crystal & symmetry & functional & bulk modulus B$_{0}$ [GPa] & lab value \\
\hline
1T-RhTe$_{2}$ & P$\bar{3}$m1 & r²SCAN+D4 & 58 & - \\
rhombohedral Zr$_{3}$TiN$_{4}$ & R$\bar{3}$m & PBEsol & 273 & - \\
AgPSe & Pnma & r²SCAN+rVV10 & 56 & - \\
TiNbGa & P63/mmc & r2SCAN & 154 & - \\
LiMg6 & R-3 & r2SCAN & 36 & - \\
CuCl2 & P-1 & r²SCAN+rVV10 & 23 & - \\
cubic TiV$_{6}$Cr & Pm$\bar{3}$ & r2SCAN & 167 & - \\
monoclinic Ca$_{2}$Mn$_{3}$O$_{8}$ & C2/m & r2SCAN & 147 & bulk modulus 130 GPa (monoclinic layered, 120 K, high-pressure neutron powder diffraction) \\
tetragonal Ti$_{2}$V & I4/mmm & PBEsol & 131 & - \\
LaPN2 & C2/c & r2SCAN & 84 & - \\
hexagonal Sr$_{2}$Zn$_{6}$Si$_{3}$ & P$\bar{6}$2m & r2SCAN & 68 & - \\
rhombohedral Sn$_{2}$Te$_{2}$Se & R$\bar{3}$m & r²SCAN+rVV10 & 34 & - \\
orthorhombic ZrMoMn & Cmcm & r2SCAN & 139 & - \\
triclinic Ca$_{2}$ZrTiSi$_{2}$O$_{10}$ & P$\bar{1}$ & r2SCAN & 126 & - \\
monoclinic La$_{2}$IrGa & P2$_{1}$/m & r2SCAN & 60 & - \\
rhombohedral Y$_{2}$W$_{2}$O$_{7}$ & R3m & r2SCAN & 181 & - \\
orthorhombic ScOs$_{3}$B$_{4}$ & Cmcm & r2SCAN & 307 & - \\
orthorhombic BaFe$_{2}$O$_{4}$ & Cmc2$_{1}$ & r²SCAN+U & 73 & - \\
tetragonal Mg$_{3}$HfIr$_{4}$ & P4/mmm & r2SCAN & 177 & - \\
hexagonal Hf$_{2}$SiN & P6$_{3}$/mmc & r2SCAN & 187 & - \\
high-pressure clinoenstatite (MgSiO$_{3}$) & C2/c & r2SCAN & 121 & bulk modulus 106.4 GPa (high-pressure clinoenstatite, 300 K, isothermal, uncertainty 17 GPa) \\
monoclinic Ca$_{5}$VO$_{6}$ & C2/m & r2SCAN & 125 & - \\
orthorhombic CaSn$_{2}$O$_{3}$ & Pnma & r²SCAN+rVV10 & 32 & - \\
orthorhombic Sc$_{2}$TiO$_{5}$ & Cmc2$_{1}$ & r2SCAN & 173 & - \\